Simulation summary

ordered Hf0.5Zr0.5Ni3 [No. 225]
functional: PBEsol
average volume per atom: 12.6 Å³/atom

Pd3PtB2 [No. 6], (1 0 -1) surface plane, slab: large
functional: the study of adsorption in BEEF-vdW (on RPBE's structures)
BEEF-vdW ensemble uncertainty in the H adsorption energy: 0.10 eV
BEEF-vdW ensemble uncertainty in the S adsorption energy: 0.10 eV
σ_BEEF-vdW(ΔE_ads(H) − ΔE_ads(S)): 0.13 eV

TiFeOsSi [No. 216]
functional: r²SCAN
ΔE_f: -0.59 eV per atom

MgTa5N6 [P63/mmc]
functional: r²SCAN
average volume per atom: 10.6 Å³/atom

Nd2CdTe4 [No. 227], (1 1 1) surface plane
functional: r²SCAN
surface energy: 0.43 J/m2

SrCuAs [P63/mmc]
functional: r²SCAN
shear modulus: 47 GPa
Young's modulus (Y): 112 GPa

Ba3V2O8 [R-3m]
functional: HSE06
theoretical direct band gap: 5.55 eV
theoretical band gap in the presence of spin-orbit coupling: 5.37 eV
lab value: band gap 3.8 eV (powder, diffuse reflectance)

Hf12Ti5N18 [No. 164]
functional: r²SCAN
net magnetization: 0.00 Bohr magnetons per atom

In2(CN2)3 [No. 12]
functional: HSE06
theoretical band-gap energy: 3.51 eV

MgAl2O4 (magnesium aluminate) [No. 141], (1 1 0) surface plane
functional: r²SCAN
remark: may be polar
surface energy: 1.40 J/m2
lab value: MgAl2O4 (spinel, Fd-3m): mean surface energy 1.8 J/m² (surface enthalpy, derived indirectly, oxide melt solution calorimetry)

BaLaPd2B2N2 [No. 129]
functional: r²SCAN
net magnetization: 0.00 Bohr magnetons per atom

ScRu2Ga [No. 225]
functional: r²SCAN
calculated density: 8.89 g/cm³
energy above the convex hull of competing phases: 55 meV atom⁻¹
cohesive energy: 5.32 eV per atom
electronic DOS g(E_F): 1.13 per eV per atom

Y2Pd6B [No. 123], (1 0 0) surface plane
functional: r²SCAN
surface energy: 1.49 J/m2

wurtzite MgS [P63mc]
functional: DD-r2SCANH
theoretical band-gap energy: 5.70 eV

Bi2Se3 (bismuth selenide) [No. 11]
functional: r2SCAN+rVV10
average volume per atom: 29.1 Å³/atom
lab value: Bi2Se3 (R-3m): volume 28.38 Å³/atom (diffraction)

TlInSe2 (thallium indium diselenide) [No. 122]
functional: r²SCAN
r2SCAN electronic dielectric constant: 7.79

Hf9C8O2 [No. 166]
functional: PBEsol
ΔE_f: -1.34 eV per atom

Ba2PdH4 [Pnma], (010) surface
functional: r2SCAN+rVV10
IP: 3.34 eV

SrCu2Si [No. 194]
functional: r²SCAN
average volume per atom: 19.5 Å³/atom

Ta9S5 [P4/nmm]
functional: r²SCAN
ΔE_f: -0.69 eV per atom

La3ZnGaS7 [No. 173], (10-10) surface plane, against: water
functional: r2SCAN+rVV10
ionization potential (semilocal DFT): 5.62 eV
electron affinity (semilocal DFT): 3.07 eV

BC2N [No. 8], (1 1 0) surface plane
functional: r²SCAN
surface energy: 2.58 J/m2

ordered In0.5Al0.5Te [No. 15]
functional: r2SCAN+rVV10
calculated density: 4.98 g/cm³
energy above the convex hull of competing phases: 50 meV atom⁻¹
cohesive energy: 3.25 eV per atom

KSc2Ta3N6 [No. 187]
functional: r²SCAN
weighted surface energy of the Wulff shape: 1.19 J/m2
largest {hkl} Wulff area fraction: 51 %
Wulff shape flatness: 2.14
elongation of the equilibrium crystal habit: 1
sphericity of the equilibrium crystal shape: 0.82
energy of formation for a particle 5 nanometres in size: -1.371 eV per atom

NaSrCaInO4 [No. 13], (1 2 1) surface plane
functional: r²SCAN
surface energy: 0.69 J/m2

TiCoB3 [No. 63], (0 1 0) surface plane, spin polarisation off
functional: r²SCAN
surface energy: 2.85 J/m2

RhCdSn [Amm2]
functional: r²SCAN
calculated density: 8.85 g/cm³
energy above the convex hull of competing phases: 67 meV atom⁻¹
cohesive energy: 3.53 eV per atom
electronic DOS g(E_F): 0.46 per eV per atom

Ti8Ge15RuO48 [P1], (110) surface
functional: r²SCAN
surface energy: 0.70 J/m2

Gd4Y12O23 [No. 1]
functional: r²SCAN
theoretical band-gap energy: 1.24 eV

Cs2TeSe2 [No. 36]
functional: r2SCAN+rVV10
ΔE_f: -1.04 eV per atom

KNaTlAlF6 [No. 216]
functional: r²SCAN
average volume per atom: 13.8 Å³/atom

LiAgGaAlO4 [Pc]
functional: HSE06
theoretical direct band gap: 3.33 eV
calculated density: 4.77 g/cm³